1. TaPtSe2Te2 (P-3m1, trigonal), substitutional P impurity at the Se site, 1 of 8 replaced: r²SCAN+rVV10 density of states N(E) averaged over approximately E_F ± 0.4 eV 0.363 states/eV per atom
2. NiAs-type PtSn (P63/mmc): r²SCAN-L density of states N(E) averaged over approximately E_F ± 0.4 eV 0.361 states/eV per atom
3. Zn2WO4 (C2/c, monoclinic), (001) facet, 4.3 Å thick: HISS (remark: doubtful: the cells may differ in a second way, such as a distortion that only some of them made, so their differences needn't come from the stated change) valence band maximum below the vacuum level 5.7 eV
4. La3AuZn2, slab model of the (110) surface, approximately 8 Å thick, with Cu on the outermost Au sites: r²SCAN density of states N(E) averaged over approximately E_F ± 0.2 eV 0.999 states/eV per atom
5. Ga3SiCPN2 (Pm): GGA-PBEsol K_0 153 GPa
6. SnGe6S3Te4 (Cm, monoclinic), substitutional N impurity at the S site (next to 3 Ge), 1 of 6 replaced: GGA-PBEsol substitution energy 1.6 eV
7. Pt4Pd3Sb (I4/mmm, tetragonal), (100) facet, 9.9 Å thick: HSE06 workfunction 5.1 eV
8. CsSnFBr2 (P2_1/m, monoclinic), (010) facet, 8.7 Å thick: HSE06 mean NN distance 2.489 Å, distance between the top and bottom atomic planes of the slab 7.388 Å, minimum distance between any two atoms 2.028 Å
9. In2GaSe3 (C2/m), Si substituting for Ga, 1 in 6: r²SCAN+D3(BJ) unit cell dimension a 11.33 Å, b-axis lattice constant 3.990 Å, c 14.47 Å, avg. dopant–NN distance (4 neighbors) 2.478 Å, per-atom volume change ΔV/V_0 -1.495 %
10. LiTl2FeF6 (Fm-3m): r²SCAN largest atomic spin magnetic moment 4.165 μB
11. epsilon-gallium monoselenide: LDA calculated maximum bandgap in the neighbourhood of the Fermi energy 0.706 eV, calculated E_LUMO − E_HOMO 0.706 eV [measured: band gap = 2.0 eV (300 K)]
12. half-Heusler MgPdSb (F-43m), (110) surface, 6.6 Å film: r²SCAN surface formation energy 1.0 J/m²
13. Nb6PtAl (Pm-3, cubic): GGA-PBEsol ΔH_f -0.3 eV atom⁻¹
14. Zr2Nb2C3 (C2/m, monoclinic): HSE06 calculated bandgap energy 0.0 eV
15. HfTaV2Ge2 (Cmcm, orthorhombic): MACE-MPA-0 (machine-learned potential) cell volume per atom 16 Å^3/atom
16. KVS2O8 (R-3, rhombohedral), neutral S-site vacancy, 36 atoms/cell: HSE06 (remark: doubtful) calculated maximum bandgap in the neighbourhood of the Fermi energy 1.307 eV
17. LiAg2SbSe4 (I-4, tetragonal): HSE06 calculated E_LUMO − E_HOMO 1.176 eV
18. Hf2Co3Al (P6_3/mmc, hexagonal): GGA-PBEsol density of states N(E) averaged over approximately E_F ± 0.4 eV 0.905 states/eV per atom, VRH shear modulus G 77.73 GPa, isotropic Young's modulus in the Voigt–Reuss–Hill (VRH) scheme 204.8 GPa, C11 345.5 GPa, C12 90.25 GPa, C13 121.6 GPa
19. Hf5Si4 (P4_12_12, tetragonal), substitutional Ta impurity at the Hf site (6-fold site), 1 of 20 replaced: PET-MAD-S 1.6 (machine-learned potential) substitution energy 0.1 eV
20. Ti2VIr3 (P4/mmm, tetragonal), (101) facet, 11.0 Å thick: BEEF-vdW (remark: doubtful: it includes the strain energy of another functional's geometry) surface formation energy 2.3 J/m²
21. Al4Ti2C5 (R-3m, rhombohedral): r²SCAN unit cell dimension a 3.243 Å, c 39.59 Å
22. Nb14MoIn (P4/mmm, tetragonal), substitutional Ta impurity at the Nb site (site 2 of 5), 1 of 28 replaced: HSE06 density of states N(E) averaged over approximately E_F ± 0.4 eV 0.841 states/eV per atom
23. AgNCO (P2_1/m, monoclinic), substitutional As impurity at the Ag site, 1 of 8 replaced: r²SCAN+rVV10 calculated maximum bandgap in the neighbourhood of the Fermi energy 1.214 eV, calculated E_LUMO − E_HOMO 0.734 eV
24. Fr3FeF6 (Fm-3m, cubic), (110) facet, 13.5 Å thick: sX-LDA valence band maximum below the vacuum level 8.6 eV
25. NbV3B4 (Cm, monoclinic): r²SCAN cell volume per atom 10 Å^3/atom
26. GeSiC3 (Cm), neutral Ge vacancy (site 1 of 2), 50-atom cell: HISS density of states N(E) averaged over approximately E_F ± 0.4 eV 0.067 states/eV per atom
27. CdHg5Te6 (P1, triclinic), substitutional Cu impurity at the Hg site (site 3 of 5), 1 of 10 replaced: MACE-MPA-0 (machine-learned potential) substitution energy 0.2 eV
28. TaRh3 (P63/mmc), (0001) surface, 6.6 Å film: GGA-PBEsol density of states N(E) averaged over approximately E_F ± 0.2 eV 1.080 states/eV per atom
29. NiAgCu2 (R3m, rhombohedral), (11-20) facet, 7.9 Å thick: r²SCAN surface formation energy 1.4 J/m²
30. Fr2KFeF6 (Fm-3m, cubic): GGA-PBEsol largest atomic spin magnetic moment 4.142 μB
31. Ti2Pd3 (Cmcm), (100) surface, 7.0 Å film: r²SCAN density of states N(E) averaged over approximately E_F ± 0.2 eV 1.074 states/eV per atom
32. α-Y2NCl3, substitutional S impurity at the Cl site (3-fold site), 1 of 12 replaced: HSE06 calculated maximum bandgap in the neighbourhood of the Fermi energy 2.888 eV, calculated E_LUMO − E_HOMO 1.487 eV, total spin magnetic moment of the cell 1 μB, largest atomic spin magnetic moment 0.741 μB